DFT results

1. MnP-type nickel monosilicide, shear strain of +4.5% between the [010] and [100] directions: r2SCAN+rVV10 mean density of states in a window of roughly ±0.2 eV centred on E_F 0.251 states/eV per atom
2. MoSnS₄, atomically thin sheet: PBE mean density of states in a window of roughly ±0.2 eV centred on E_F 0.385 states/eV per atom
3. elemental selenium (P3₁21, trigonal): PBEsol calculated density 5.451 g/cm^3, mean distance to the closest neighbouring atom 2.442 Å, unit-cell edge length a 4.031 Å, length of lattice vector c 5.129 Å, average Se-site bond length (2 nearest neighbors) 2.442 Å [lab value: density 4.809 g/cm³ (gray, 298 K), a = 4.366, c = 4.959 Å (grey hexagonal)]
4. SnVSe₄ (P3̄m1, trigonal), (0001) biaxial strain, ε = -3.6%: PBE+D3(BJ) unit-cell edge length a 3.517 Å, length of lattice vector c 12.10 Å, calculated density 6.220 g/cm^3, mean distance to the closest neighbouring atom 2.585 Å, shortest Se–neighbor distance in the first coordination shell 2.520 Å, d_max from Se to its first coordination shell 2.650 Å
5. ordered Hf₀.₅Zr₀.₅Se₂, atomically thin sheet, uniaxial Δa/a_0 = +3%, with a the shortest lattice vector: PBE CBM depth below vacuum 5.17 eV
6. HfSc₂BaO₆ (P4/mmm, tetragonal): PBE volume 13.1 Å3/atom
7. HgCd₂S₃ (I4̄m2, tetragonal), (001) biaxial strain, ε = -1%: LDA (VWN) theoretical bandgap energy 0.24 eV
8. lutetium monosilicide (Cmcm, orthorhombic): PBEsol lowest ω_opt(Γ) (< 0 if imaginary) 110.0 cm-1
9. Cs2AgSbCl6 double perovskite (Fm-3m), +2% biaxial strain in the (110) plane: PBEsol volume 30.1 Å3/atom [lab value: unstrained Cs2AgSbCl6 (Fm-3m): volume 30.32 Å³/atom (213 K, diffraction)]
10. NiMgO₂ (C2/m, monoclinic), (001) biaxial strain, ε = +0.75%: PET-OMat-S (machine-learned potential) ΔE vs. the undeformed cell 1.095 meV atom⁻¹, mean biaxial stress (tension positive) 2.412 GPa
11. ReSSe, atomically thin sheet: MACE-MPA-0 (machine-learned potential) lowest ω_opt(Γ) (< 0 if imaginary) 99.40 cm-1
12. AlRuTaTi (Pmmm, orthorhombic): PET-OMat-S (machine-learned potential) (remark: without LO-TO splitting) maximum zone-center phonon frequency (no LO-TO splitting) 359 cm-1